First-principles data

| Formula | Space group | Theory | Remark | Result | experiment |
|---|---|---|---|---|---|
| PbLa2Se4 | I-42d | r²SCAN+rVV10 | - | formation enthalpy -1.87 eV/atom | - |
| Gd6MnBi2 | P-62m | r2SCAN meta-GGA | - | calculated density 8.74 g/cm3; energy relative to competing phases -75 meV atom⁻¹; atomisation energy per atom 4.17 eV/atom; density of states at the Fermi energy 0.38 per eV per atom | - |
| PrSeI | Pnma | DFT (PBE) | 4f moments left out | magnetic moment per atom 0.00 μB/atom | - |
| Cs2KTaS4 | P212121 | r2SCAN meta-GGA | - | V/N 34.4 Å3/atom | - |
| BaHgO2 | R-3m | HSE06 hybrid DFT | - | calculated minimum direct energy gap 4.01 eV | - |
| La5B2N6 | C2/m | r2SCAN meta-GGA | - | V/N 15.6 Å3/atom | volume 15.60 Å³/atom (diffraction) |
| Hf2TaWTe2 | P4mm | DFT (PBE) | - | V/N 23.5 Å3/atom | - |
| Y2ScB6 | P6/mmm | DFT (PBE) | - | modulus of rigidity (G) 154 GPa; Young modulus 355 GPa | - |